Simulation summary

hcp Hf (#194), +1% uniaxial strain along [11-20] by DFT (r2SCAN) -> volume 22.3 Å^3/atom; vs measured: unstrained Hf (P63/mmc): volume = 22.35 Å³/atom (diffraction)
In2B3N5 (Fmm2), at 1 GPa by rev-vdW-DF2 -> volume 11.3 Å^3/atom
Ta6CN5 (P2/m), at 6 GPa by DFT (PBE) -> volume 10.8 Å^3/atom
Ge₃Si (#12), +1% uniaxial strain along [001] by GFN1-xTB (tight binding) -> volume 23.8 Å^3/atom
CsRbTeI₆ (#216), +1.5% uniaxial strain along [001] by DFT (PBEsol) -> volume 43.2 Å^3/atom
CdScGaC2 (P-4m2) by DFT (PBE) -> volume 16.5 Å^3/atom
CSi₃ (#164) by PET-OMAD-S (machine-learned potential) -> volume 14.5 Å^3/atom
Ba₂PbRuO₆ (#12) by DFT (PBE) -> volume 15.1 Å^3/atom
WSe₂ (#136) by DFT (r2SCAN) -> volume 21.4 Å^3/atom; vs measured: WSe2 (P63/mmc): volume = 20.26 Å³/atom (diffraction)
TiHfGe₂ (#187) by DFT (LDA) -> volume 16.8 Å^3/atom
alpha-quartz SiO₂ (#154) by r2SCAN+D4 -> volume 12.4 Å^3/atom; vs measured: volume = 12.56 Å³/atom (diffraction)
MgCuGe₂O₆ (#146), at 6 GPa by SevenNet-l3i5 (machine-learned potential) -> volume 9.8 Å^3/atom
MgCrO₄ (#63), -2% uniaxial strain along [001] by PET-OMAD-S (machine-learned potential) -> volume 12.0 Å^3/atom; vs measured: unstrained MgCrO4 (Cmcm): volume = 11.78 Å³/atom (diffraction)
Sn₂CTe₆ (#21), at 1 GPa by DFT (PBE) -> volume 42.5 Å^3/atom
ScGaN2 (P-4m2), +3% uniaxial strain along [100] by revPBE -> volume 13.8 Å^3/atom
Ge₂Si₃ (#12), -1% biaxial strain in the (001) plane by GFN1-xTB (tight binding) -> volume 22.6 Å^3/atom
Cu₆SnSb (#25), +3% uniaxial strain along [001] by BLYP (remark: doubtful: it relaxed to a cell whose proportions differ from the given one's by over 8%) -> volume 16.3 Å^3/atom
GeSi₇ (#115) by DFT (r2SCAN) -> volume 20.4 Å^3/atom
Pb₂Sn₈Se₅Te₅ (#8), -2.4% biaxial strain in the (001) plane by DFT (LDA) -> volume 27.8 Å^3/atom
TiCo₆Ge₆ (#191), +2% biaxial strain in the (11-20) plane by MACE-MPA-0 (machine-learned potential) -> volume 13.5 Å^3/atom
NiTl₄ (#229), at 2 GPa by MACE-MPA-0 (machine-learned potential) -> volume 25.8 Å^3/atom
HfSnO₄ (#115) by optB88-vdW -> volume 11.7 Å^3/atom
CuNi7 (Fm-3m) by EAM (force field) -> volume 11.0 Å^3/atom
In3B3N5As (P3m1) by PET-OMAD-S (machine-learned potential) -> volume 12.0 Å^3/atom
Ni₂Ge₃ (#164) by PET-OMat-S (machine-learned potential) (remark: doubtful: it relaxed to a cell whose proportions differ from the given one's by over 8%) -> volume 15.0 Å^3/atom
LiIrSc₂ (#225) by DFT (LDA) -> volume 16.2 Å^3/atom
Mo₄SSe₇ (#8), at 1 GPa by vdW-DF -> volume 22.2 Å^3/atom
wurtzite GaP, -1.5% biaxial strain in the (0001) plane by DFT (PBE) -> volume 20.4 Å^3/atom; vs measured: unstrained GaP (F-43m): volume = 20.24 Å³/atom (diffraction)
Ag5SbS4 (Cmc21), -1% biaxial strain in the (010) plane by PET-OMAD-S (machine-learned potential) -> volume 19.8 Å^3/atom; vs measured: unstrained Ag5SbS4 (Cmc21): volume = 21.06 Å³/atom (diffraction)
Heusler TmCu₂In by DFT (PBEsol) -> volume 17.4 Å^3/atom; vs measured: volume = 17.25 Å³/atom (diffraction)
RuWO₅ (#107) by DFT (PBEsol) -> volume 16.8 Å^3/atom
InGaSc₂N₄ (#160) by PET-OMAD-S (machine-learned potential) -> volume 13.8 Å^3/atom